DFT results

CsRbAl2BrCl5 (space group Imm2) by DFT (LDA) -> theoretical VBM–CBM gap 1.30 eV
KYS2 (space group R-3m), +1.5% biaxial strain in the (0001) plane by WC -> theoretical VBM–CBM gap 2.48 eV [lab value: KYS2 (R-3m): band gap 4.01 eV (doped, band edge in photoluminescence excitation)]
CdMnCl4, sheet, +2.4% biaxial strain in its plane by DFT-HSE06 -> theoretical VBM–CBM gap 4.60 eV
CaAl2HfO6 (space group #44) by PW91 -> theoretical VBM–CBM gap 4.16 eV
BaPbTi2O6 (space group #8), on the lattice of BaPbZr2O6 by DFT-r2SCAN (remark: doubtful: a control may not isolate what it is meant to, or may not be quite as described) -> theoretical VBM–CBM gap 3.28 eV
LaYAl2O6 (space group R32) by DFT-PBEsol -> theoretical VBM–CBM gap 4.59 eV
CrFeB4 (space group #187), -2% uniaxial strain along [1-100] by DFT-PBEsol -> theoretical VBM–CBM gap 0.00 eV
Ge3S5Se (space group #156), on the lattice of Sn3S5Se by r2SCAN+D3(BJ)-ATM+SOC -> theoretical VBM–CBM gap 0.36 eV
TlAlAs2 (space group P4/mmm), at 4.5 GPa by PBE+D3(BJ) -> theoretical VBM–CBM gap 0.00 eV
VSn2Se6 (space group #164), +1.12% shear strain between [11-20] and [0001] by DFT (LDA) -> theoretical VBM–CBM gap 0.00 eV
ordered Ta0.5Nb0.5Ga3 (space group #123), +3% biaxial strain in the (001) plane by DFT-r2SCAN -> theoretical VBM–CBM gap 0.00 eV
Zn2Si2Se3Te3 (space group Cm) by r2SCAN+D3(BJ) -> theoretical VBM–CBM gap 0.00 eV
KLaHfTiO6 (space group #216) by HSEsol -> theoretical VBM–CBM gap 3.83 eV
NaMgSb (space group #129) by r2SCAN+D4 -> theoretical VBM–CBM gap 1.46 eV
Na4Co4PAs3 (space group #25) by DFT (LDA) -> theoretical VBM–CBM gap 0.00 eV
LiSbO2 (space group #156), at 4 GPa by r2SCAN+rVV10 -> theoretical VBM–CBM gap 1.59 eV
Ta5NbN6 (space group #8), -1% uniaxial strain along [010] by DFT-PBE -> theoretical VBM–CBM gap 0.00 eV
Ba2ZrPbO6 (space group #225), +2% biaxial strain in the (111) plane, other dimensions held by HSE06@PBE -> theoretical VBM–CBM gap 3.57 eV
theta-Al2O3, +1.6% biaxial strain in the (001) plane by GW (G0W0 from PBE) -> theoretical VBM–CBM gap 6.98 eV [lab value: unstrained Al2O3 (θ, C2/m): band gap 7.4 eV]
Ge, at 2.5 GPa by GFN1-xTB (tight binding) -> theoretical VBM–CBM gap 0.00 eV
C (space group #206) by DFT-PBEsol -> theoretical VBM–CBM gap 2.28 eV [lab value: C (diamond, Fd-3m): band gap 5.5 eV (300 K)]
ordered AlP0.5As0.5 (space group #160), -0.5% uniaxial strain along [0001] by HSE06@PBE -> theoretical VBM–CBM gap 2.07 eV
alpha-GeTe (space group #160), +3% biaxial strain in the (0001) plane by GW (G0W0 from PBE) -> theoretical VBM–CBM gap 0.41 eV [lab value: unstrained GeTe (R3m): optical gap 0.5 eV]
Ba3SrNb2O9 (space group #194), at 6 GPa by HSE06@PBE -> theoretical VBM–CBM gap 5.22 eV